{"formula": "monoclinic LiAsP3O10H", "sg": "C2", "xc": "revPBE", "mean electron mass [electron masses]": 0.80}
{"formula": "cubic GeTiO3", "xc": "DFT (PBE)", "remark": "doubtful", "hole mass (harmonic mean over directions) [m_e]": 1.507}
{"formula": "zirconium titanium selenide ZrTiSe4", "case": "ultrathin sheet, -0.5% equibiaxial in-plane strain", "xc": "DFT (PBE)", "work function [eV]": 5.29}
{"formula": "monoclinic Co3Fe intermetallic", "sg": "C2/m", "xc": "SevenNet-0 (machine-learned potential)", "energy of formation [eV per atom]": -0.03}
{"formula": "monoclinic hafnium zirconium nitride Hf3ZrN4", "sg": "C2/m", "case": "uniaxial strain ε = -2% along [001]", "xc": "DFT (PBEsol)", "theoretical band gap [eV]": 0.00}
{"formula": "tetragonal NiAl intermetallic", "sg": "P4/mmm", "case": "in the TiAl lattice", "experiment": "unstrained NiAl (Pm-3m): Young's modulus 193 GPa (polycrystal, 295 K); unstrained NiAl (B2, Pm-3m): shear modulus 71.5 GPa (298 K)", "xc": "SevenNet-0 (machine-learned potential)", "shear modulus (Hill average) [GPa]": 8.79, "Young's modulus (Hill average) [GPa]": 11.68, "elastic constant C11 [GPa]": 50.56, "elastic constant C12 [GPa]": 4.30, "elastic constant C13 [GPa]": -27.56, "elastic constant C33 [GPa]": 32.39}
{"formula": "orthorhombic NiTaNbMo3 intermetallic", "sg": "Cmm2", "xc": "DFT (PBEsol)", "volume [Å³ per atom]": 15.3}
{"formula": "hexagonal Cu5Pt3 intermetallic", "sg": "P-6m2", "xc": "DFT (PBE)", "remark": "doubtful", "density of states within about 0.2 eV of the Fermi level [states/eV per atom]": 0.401}
{"formula": "tetragonal manganese oxide MnO", "sg": "P42/mmc", "xc": "DFT (PBEsol)", "remark": "not the ground state", "lowest optical phonon at the zone centre (negative if imaginary) [cm⁻¹]": 204.0}
{"formula": "tetragonal Sr2CuO2Br2", "sg": "I4/mmm", "case": "(100) biaxial strain, ε = +1.2%", "experiment": "unstrained Sr2CuO2Br2 (I4/mmm): a = 3.991, c = 17.136 Å (diffraction)", "xc": "PBE+D3(BJ)", "lattice constant c [Å]": 17.24, "density [g/cm³]": 5.162, "mean distance to the nearest neighbour [Å]": 2.480, "shortest distance from Sr to its first shell of neighbours [Å]": 2.603, "longest distance from Sr to its first shell of neighbours [Å]": 2.633, "strain normal to the (100) plane [%]": -0.716}
{"formula": "Al5P3AsSb", "sg": "R3m", "xc": "PET-OMAD-S (machine-learned potential)", "lowest optical phonon at the zone centre (negative if imaginary) [cm⁻¹]": 46.38}
{"formula": "tetragonal tin zirconium oxide SnZrO3", "sg": "P4mm", "xc": "DFT (PBE)", "volume [Å³ per atom]": 14.8}
{"formula": "hexagonal Gd2O3", "sg": "P-3m1", "case": "uniaxial strain ε = -4.5% along [1-100]", "xc": "DFT (r2SCAN)", "largest spin moment on one atom [μB]": 6.830, "energy relative to the unstrained cell [meV/atom]": 10.37, "uniaxial stress, positive in tension [GPa]": -5.416}
{"formula": "orthorhombic copper sulfide CuS2", "sg": "Pnnm", "case": "uniaxial strain ε = +0.5% along [100]", "experiment": "unstrained CuS2 (P21): volume 15.46 Å³/atom (293 K, diffraction)", "xc": "PET-OMat-S (machine-learned potential)", "volume [Å³ per atom]": 16.6}
{"formula": "MoSTe", "case": "ultrathin sheet, +1% equibiaxial in-plane strain", "xc": "PET-OMat-S (machine-learned potential)", "energy relative to the unstrained cell [meV/atom]": 2.691, "mean in-plane stress, positive in tension [N/m]": 1.290}
{"formula": "PbSn", "sg": "Pmma", "xc": "WC", "density of states within about 0.2 eV of the Fermi level [states/eV per atom]": 0.186, "mean Fermi velocity [10⁵ m/s]": 6.398}
{"formula": "face-centered cubic Ag", "experiment": "bulk modulus 103 GPa (isotropic)", "xc": "DFT (r2SCAN)", "bulk modulus [GPa]": 105}
{"formula": "monoclinic Cu2GeS3", "sg": "Cc", "xc": "r²SCAN+rVV10", "hole mass (harmonic mean over directions) [m_e]": 0.280}
{"formula": "tetragonal tin fluoride SnF4", "sg": "I4/mmm", "case": "external pressure of 2 GPa", "experiment": "SnF4 (I4/mmm) at ambient pressure: density 4.78 g/cm³ (292 K); SnF4 (SnF4 type, I4/mmm) at ambient pressure: a = 4.048, c = 7.93 Å", "xc": "r²SCAN+D3(BJ)", "lattice constant a [Å]": 4.050, "density [g/cm³]": 5.261, "mean distance to the nearest neighbour [Å]": 1.949, "mean distance from the Sn site to its 6 nearest neighbours [Å]": 1.983}
{"formula": "rhombohedral AsI3", "sg": "R-3", "case": "external pressure of 0.5 GPa", "xc": "r²SCAN+D3(BJ)", "remark": "doubtful", "mean distance to the nearest neighbour [Å]": 2.726, "shortest distance from As to its first shell of neighbours [Å]": 2.726, "longest distance from As to its first shell of neighbours [Å]": 3.043, "change in volume [%]": -5.478}
{"formula": "trigonal Cd2SeTe", "sg": "P3m1", "case": "(0001) biaxial strain, ε = +2.25%", "xc": "PBE+D3", "theoretical smallest direct gap [eV]": 0.271}
{"formula": "vacancy-ordered double perovskite Cs2SnCl6", "sg": "Fm-3m", "experiment": "volume 30.97 Å³/atom (diffraction)", "xc": "PET-MAD-S 1.6 (machine-learned potential)", "volume [Å³ per atom]": 31.9}
{"formula": "Ta3VC4", "sg": "C2/m", "case": "R-3m order", "xc": "DFT (PBEsol)", "density of states within about 0.4 eV of the Fermi level [states/eV per atom]": 0.384, "energy relative to the P21/m order [meV/atom]": -1.920}
{"formula": "trigonal lanthanum lutetium oxide LaLuO3", "sg": "P3m1", "xc": "DFT (PBE)", "energy of formation [eV per atom]": -3.45}